First-principles data

CoPrGe₂ (space group No. 63) was studied in r2SCAN, where its V/N equals 18.8 Å^3/atom.

Within r2SCAN, Bi₂AcO₄Br (space group No. 123) is found to have a V/N of 19.3 Å^3/atom.

Within r2SCAN, Gd₅Ge₃O (space group No. 193) is found to have a V/N of 22.3 Å^3/atom.

Within r²SCAN+U, UTlCs₂I₈ (space group No. 2) is found to have a V/N of 52.4 Å^3/atom.

LaKO₂ (space group No. 194) was studied in r2SCAN, where its V/N equals 18.7 Å^3/atom. In experiments on LaKO2 (R-3m), the volume is 18.49 Å³/atom (diffraction).

Within r²SCAN+rVV10, C₁₇H₁₅BF₂N₂O₂ (space group No. 2) is found to have a V/N of 9.3 Å^3/atom.

Within r²SCAN+rVV10, ScCe₂Rb₃S₆ (space group No. 12) is found to have a V/N of 27.7 Å^3/atom.

Within r²SCAN+U, Na3Tl2NiO6 (space group C2/m) is found to have a V/N of 12.3 Å^3/atom.